DFT results

MgBe2ZnS4 in P-42m | LDA | calculated direct band gap 2.964 eV
tetragonal ordered K₂Se₀.₅Te₀.₅ in P4/mmm, tetragonal | HSE06 | calculated direct band gap 2.864 eV
tetragonal CaCl₂I₂Rb₂ in I4/mmm, tetragonal, at 1.5 GPa | B3LYP | calculated direct band gap 5.719 eV
ilmenite sodium niobate | SOGGA11 | calculated direct band gap 4.341 eV [lab value: NaNbO3 (Pbcm): smallest direct gap 4.45 eV (295 K, spectroscopic ellipsometry)]